First-principles data

Formula  Space group  Case  Theory  Remark  Result  measured
HfSiC<sub>2</sub>  P-4m2  -  PBE  -  shear modulus (Hill average) 42.70 GPa; Young's modulus (Hill average) 118.0 GPa; elastic constant C11 309.5 GPa; elastic constant C12 59.76 GPa; elastic constant C13 123.5 GPa; elastic constant C33 274.2 GPa  -
Sn<sub>2</sub>GeSi<sub>5</sub>  R3m  under biaxial strain of +1% in the (100) plane  PBEsol  -  volume 24.0 Å³/atom  -
CoNiGeSi  Pmc2<sub>1</sub>  -0.75% uniaxial deformation along [010]  PBEsol  -  volume 12.2 Å³/atom  -
NaBiTe2  I41/amd  -  PBEsol  -  energy relative to the P4/mmm structure -73.01 meV/atom  -
Rh  Fd-3m  -  r2SCAN  doubtful  bulk modulus 223 GPa  Rh (Fm-3m): bulk modulus = 270.4 GPa (measurement temperature between 1 and 300 K)
S  Pbam  -  LDA  -  volume 19.0 Å³/atom  S (Fddd): volume = 25.76 Å³/atom (298 K, diffraction)
GaAlP<sub>2</sub>  P3m1  under biaxial strain of -1.2% in the (11-20) plane  LDA  -  hole mass (harmonic mean over directions) 0.320 m_e; energy relative to the unstrained cell 3.376 meV/atom; mean in-plane stress, positive in tension -2.288 GPa  -
MoNb<sub>5</sub>CN<sub>5</sub>  P3m1  at 8 GPa  PW91  -  density of states within about 0.4 eV of the Fermi level 0.489 states/eV per atom  -
ReSeTe  R3m  -  r2SCAN  -  density of states within about 0.2 eV of the Fermi level 0.755 states/eV per atom; mean Fermi velocity 3.240 10⁵ m/s  -
Ge2ZrTiO6  Pmm2  -  PBE  -  lowest optical phonon at the zone centre (negative if imaginary) -157.3 cm⁻¹; mean electronic relative permittivity 5.714; long-wavelength refractive index (mean over directions) 2.390  -
TiS<sub>2</sub>  -  nanosheet  GFN1-xTB (tight binding)  -  mean in-plane Young's modulus of the sheet 51.45 N/m  -
MgSiP<sub>2</sub>  R-3m  -  PBE+D3(BJ)  doubtful: it includes the strain energy of another functional's geometry  energy of formation -0.29 eV/atom  -
Ag9In2Sn  P-3m1  -  PBEsol  -  computed band gap 0.00 eV  -
Sn<sub>4</sub>S<sub>2</sub>SeTe  Cmmm  -  PBE  -  volume 28.2 Å³/atom  -
tetragonal HfO<sub>2</sub>  -  under biaxial strain of +3% in the (001) plane  PET-MAD-S 1.6 (machine-learned potential)  -  energy relative to the unstrained cell 36.32 meV/atom; mean in-plane stress, positive in tension 16.75 GPa  -
Pb<sub>3</sub>CdSeTe<sub>3</sub>  Amm2  -  PET-MAD-S 1.6 (machine-learned potential)  -  energy of formation -0.53 eV/atom  -
Y2ZrNb  Pmm2  -  PBEsol  -  density 6.181 g/cm³; mean distance to the nearest neighbour 3.068 Å; lattice constant a 3.248 Å; lattice constant b 5.128 Å; lattice constant c 5.838 Å; mean distance from the Zr site to its 12 nearest neighbours 3.244 Å  -
Ir<sub>2</sub>Si  P6<sub>3</sub>/mmc  -  PBEsol  doubtful: it includes the strain energy of another functional's geometry  energy of formation -0.32 eV/atom  -
CdAlGaS<sub>4</sub>  P2  -  GLLB-SC  -  computed smallest direct gap 4.120 eV  -
InGaS<sub>3</sub>  R3c  under biaxial strain of -0.8% in the (0001) plane  PBE  -  volume 20.6 Å³/atom  -
Ca<sub>4</sub>Mg<sub>7</sub>Zn  Amm2  under biaxial strain of +2% in the (001) plane  rSCAN  -  computed band gap 0.00 eV  -
Pb2SnZrO6  Fm-3m  -  r2SCAN  -  lattice constant a 8.231 Å; density 8.579 g/cm³; mean distance to the nearest neighbour 2.218 Å  -
Sr<sub>2</sub>CaPb<sub>3</sub>O<sub>9</sub>  Cmmm  in the Sr<sub>2</sub>CaRu<sub>3</sub>O<sub>9</sub> lattice  LDA  -  mean distance to the nearest neighbour 2.045 Å; mean distance from the Pb site to its 6 nearest neighbours 1.937 Å  -
La<sub>4</sub>FeCuO<sub>8</sub>  Cmmm  under biaxial strain of +1.6% in the (010) plane  PBEsol  -  longest distance from Fe to its first shell of neighbours 1.897 Å; strain normal to the (010) plane -1.133 %  -